Simulation summary

| Crystal | Space group | Case | Theory | Mean atomic volume [A^3/atom] | measured |
|---|---|---|---|---|---|
| ScNiPdIn | F-43m | - | HSE | 16.4 | - |
| HgCl | I4/mmm | - | rev-vdW-DF2 | 27.6 | volume 27.35 Å³/atom (diffraction) |
| SrMnIrAs2 | F222 | - | r²SCAN | 20.3 | - |
| HfNbC2 | R-3m | - | PET-OMat-S (machine-learned potential) | 11.9 | - |
| MgSc$_2$O$_4$ | Cmcm | - | r²SCAN | 10.9 | - |
| baddeleyite-type hafnium(IV) oxide | - | pressurized to 6 GPa | PET-MAD-S 1.6 (machine-learned potential) | 11.2 | HfO2 (P21/c) at ambient pressure: volume 11.53 Å³/atom (diffraction) |
| Pb$_2$Sn$_2$SeTe$_3$ | R-3m | - | r2SCAN+rVV10 | 31.6 | - |
| Cs$_2$KAg$_3$C$_6$ | C2/m | - | r²SCAN | 28.4 | - |
| PbTe | P63/mmc | - | GFN1-xTB (tight binding) | 30.1 | PbTe (Fm-3m): volume 33.90 Å³/atom (diffraction) |
| LaInS2 | R-3m | - | vdW-DF3-opt2 | 33.5 | - |
| ZrCuAg | I4mm | - | r²SCAN | 17.1 | - |
| BeZn$_3$S$_4$ | P-43m | - | PET-OMat-S (machine-learned potential) | 18.6 | - |
| Na$_2$GeN$_2$ | I4/mmm | - | CHGNet 0.3.0 (machine-learned potential) | 15.6 | - |
| SrAu5 | P6/mmm | - | HSE12 | 21.5 | volume 21.10 Å³/atom (diffraction) |
| Ga2AlPAs2 | P3m1 | at 4 GPa | ωB97X | 21.0 | - |
| CuAg3Si2Se6 | P1 | - | HSE | 24.0 | - |
| NaIn$_3$P$_2$Se$_2$ | P-4m2 | - | MACE-MPA-0 (machine-learned potential) | 29.0 | - |
| Pb2SnSTe2 | P3m1 | +0.8% biaxial strain in the (0001) plane | HSE | 31.3 | - |
| ε1-tricopper germanide | Pmmn | biaxially strained by +1% in the (010) plane | PET-OMAD-S (machine-learned potential) | 12.3 | - |
| Si5C3Ge2 | Imm2 | - | HSE | 13.4 | - |
| B20 nickel monosilicide | P2$_1$3 | -1.2% [001] uniaxial strain | HSE | 11.1 | unstrained NiSi (Pnma): volume 12.15 Å³/atom (diffraction) |
| NdGeBi | Cmcm | - | HSE | 26.9 | - |
| rock-salt PbSe | Fm-3m | -1.2% uniaxial strain along [111] | B3LYP | 31.0 | unstrained PbSe (Fm-3m): volume 28.67 Å³/atom (298 K, diffraction) |
| WRuPtNi | Pmmm | - | PET-OMat-S (machine-learned potential) | 14.0 | - |